Simulation summary

Ba3V2Si4O14 in C2 by PBE+U -> E_f -3.18 eV atom⁻¹
Cd4NSbBr2 in I-4m2 by PBEsol -> volumetric mass density 6.593 g cm⁻³, ⟨d_NN⟩ 2.565 angstrom, cell parameter a 5.414 angstrom, unit-cell parameter c 12.81 angstrom, mean distance between the Cd site and its first-shell neighbors 2.668 angstrom
Fe2Ga2SiO8 in C2/m by PBE+U -> net magnetization 0.00 Bohr magnetons per atom
SiNb2N3 in P-3m1, -3.6% biaxial strain in the (0001) plane by PBE -> average DOS within approximately ±0.4 eV of the Fermi level 0.292 states/eV per atom, strain energy per atom 56.80 meV per atom, direction-averaged in-plane stress σ_ip (positive for tension) -27.56 GPa
1T-TaSe2, -3% equibiaxial strain in (0001) by PBE+D3(BJ) -> cell parameter a 3.335 angstrom, unit-cell parameter c 6.236 angstrom, volumetric mass density 9.369 g cm⁻³, ⟨d_NN⟩ 2.579 angstrom, minimum first-shell distance around Ta 2.579 angstrom, longest Ta bond length in the first coordination shell 2.579 angstrom [lab value: unstrained TaSe2 (1T, P-3m1): density = 8.569 g/cm³; unstrained TaSe2 (P-3m1): a = 3.47, c = 6.256 Å (3 K, neutron powder diffraction)]
PbSi3 in Fmm2 by optB88-vdW -> E_f 0.38 eV atom⁻¹
WC-type NbN in P-6m2 by optB88-vdW (remark: doubtful: it includes the strain energy of another functional's geometry) -> relative energy vs. the wurtzite polymorph -411.5 meV per atom
Pb2TiTaO6 in P4/mmm, -0.8% [110] uniaxial strain by PBE -> atomic volume 13.1 Å^3/atom
ReMoTe4 in P-6m2 by rev-vdW-DF2 -> E_f -0.01 eV atom⁻¹
GeSi3O8 in Pmmm, +2.4% biaxial strain in the (001) plane by PBEsol -> calculated VBM–CBM gap 3.28 eV
WMoS2Se2, sheet, +0.8% biaxial strain in its plane by PET-OMAD-S (machine-learned potential) -> strain energy per atom 1.909 meV per atom, avg. in-plane σ_2D (tension > 0) 1.277 N/m
MoP in Fm-3m by MACE-MPA-0 (machine-learned potential) -> relative energy E_rel vs. the WC-type polymorph 685.8 meV per atom
Pb2ZrSnO6 in R3m, -1.6% equibiaxial strain in (0001) by LDA -> electron band mass 0.34 m₀
Pb3S2Se in P-3m1 by r²SCAN -> calculated minimum direct band gap 0.662 eV
ordered CdS0.5Se0.5 in P4/mmm by PET-OMAD-S (machine-learned potential) -> Hill shear modulus 32.48 GPa, Hill Young's modulus E_H 84.85 GPa, elastic tensor component C11 114.6 GPa, elastic tensor component C12 59.61 GPa, elastic tensor component C13 44.26 GPa, elastic tensor component C33 131.7 GPa
MnFe2Ni3 in P4/mmm, -0.5% equibiaxial strain in (001) by LDA -> atomic volume 10.1 Å^3/atom